{"compound": "Ti2CoIrSb2", "space_group": "P-4m2", "method": "r2SCAN", "volume [Å³ per atom]": 18.1}
{"compound": "Pb4TeSe3", "space_group": "Pm-3m", "method": "r2SCAN", "volume [Å³ per atom]": 31.0}
{"compound": "MgN2Sn", "space_group": "No. 160", "method": "LDA", "volume [Å³ per atom]": 13.7}
{"compound": "AlLuN3Sc", "space_group": "No. 44", "method": "PET-OMAD-S (machine-learned potential)", "volume [Å³ per atom]": 10.8}
{"compound": "BaCl2", "space_group": "P-62m", "method": "MACE-MPA-0 (machine-learned potential)", "volume [Å³ per atom]": 30.4, "observed": "BaCl2 (Fm-3m): volume = 32.95 Å³/atom (diffraction)"}
{"compound": "AsNb", "space_group": "No. 109", "method": "PBEsol", "volume [Å³ per atom]": 17.1, "observed": "volume = 17.39 Å³/atom (diffraction)"}
{"compound": "MnP-type TeZr", "method": "PET-OMat-S (machine-learned potential)", "volume [Å³ per atom]": 24.7, "observed": "volume = 24.20 Å³/atom (293 K, diffraction)"}
{"compound": "Al3PAsSb", "space_group": "Cm", "method": "PBEsol", "volume [Å³ per atom]": 24.0}
{"compound": "MoTi", "space_group": "No. 12", "method": "EAM (force field)", "volume [Å³ per atom]": 16.5}
{"compound": "ordered Cs2Sn0.5Ge0.5I0.5Cl5.5", "space_group": "No. 8", "method": "PET-OMAD-S (machine-learned potential)", "volume [Å³ per atom]": 31.5}
{"compound": "cubic F6K2Si", "method": "PBEsol", "volume [Å³ per atom]": 14.7, "observed": "volume = 14.95 Å³/atom (298 K, diffraction)"}
{"compound": "ordered Zr0.25Ti0.75O2", "space_group": "No. 8", "method": "PBEsol", "volume [Å³ per atom]": 12.1}
{"compound": "L12-ordered NiPt3", "method": "MACE-MPA-0 (machine-learned potential)", "volume [Å³ per atom]": 14.6}
{"compound": "Na3Ta2NbO9", "space_group": "P-3m1", "method": "PBE", "volume [Å³ per atom]": 12.6}
{"compound": "Ti5NiPd2Si8", "space_group": "Pm", "method": "PBEsol", "volume [Å³ per atom]": 14.1}
{"compound": "F6Li2Pt", "space_group": "No. 136", "method": "LDA", "volume [Å³ per atom]": 10.2, "observed": "volume = 10.93 Å³/atom (150 K, diffraction)"}
{"compound": "GeSi3C3Sn", "space_group": "Pm", "method": "r2SCAN", "volume [Å³ per atom]": 14.0}
{"compound": "In2NP", "space_group": "R3m", "method": "SevenNet-l3i5 (machine-learned potential)", "volume [Å³ per atom]": 20.5}
{"compound": "GaIn5P6", "space_group": "No. 6", "method": "MACE-MPA-0+D3(BJ) (machine-learned potential)", "volume [Å³ per atom]": 25.0}
{"compound": "Se2Te2TiV", "space_group": "No. 6", "method": "PBE+D3(BJ)", "volume [Å³ per atom]": 22.2}
{"compound": "Ru3IrO8", "space_group": "P2/m", "method": "r2SCAN", "volume [Å³ per atom]": 10.5}
{"compound": "Nb3S3Se4TeW", "space_group": "No. 8", "method": "r²SCAN+D3(BJ)", "volume [Å³ per atom]": 21.5}
{"compound": "ordered Ba0.25Sr0.75F2", "space_group": "No. 221", "method": "PBEsol", "volume [Å³ per atom]": 16.8}
{"compound": "ordered Ga0.6Al0.4As0.4P0.6", "space_group": "No. 8", "method": "PBE", "remark": "doubtful: the cell isn't fully relaxed", "volume [Å³ per atom]": 22.1}
{"compound": "Cd2S2SeZn", "space_group": "No. 119", "method": "PBEsol", "volume [Å³ per atom]": 23.8}
{"compound": "wurtzite AlAs", "space_group": "No. 186", "method": "SevenNet-l3i5 (machine-learned potential)", "volume [Å³ per atom]": 23.5, "observed": "AlAs (F-43m): volume = 22.67 Å³/atom (diffraction)"}
{"compound": "ordered PbSe0.2Te0.8", "space_group": "No. 12", "method": "PET-MAD-S 1.6 (machine-learned potential)", "volume [Å³ per atom]": 34.0}
{"compound": "AlCTaTi", "space_group": "No. 186", "method": "PET-MAD-S 1.6 (machine-learned potential)", "volume [Å³ per atom]": 13.9}
{"compound": "ordered Al0.5In0.5As0.25Sb0.75", "space_group": "No. 35", "method": "PBEsol", "volume [Å³ per atom]": 30.1}
{"compound": "CdI2-type HfSe2", "method": "PET-OMat-S+D3(BJ) (machine-learned potential)", "volume [Å³ per atom]": 24.3}
{"compound": "TaNbMoWAs8", "space_group": "Cm", "method": "PBEsol", "volume [Å³ per atom]": 17.2}
{"compound": "Ca2TiSnO6", "space_group": "R3", "method": "rigid-ion Morse (force field)", "volume [Å³ per atom]": 12.9}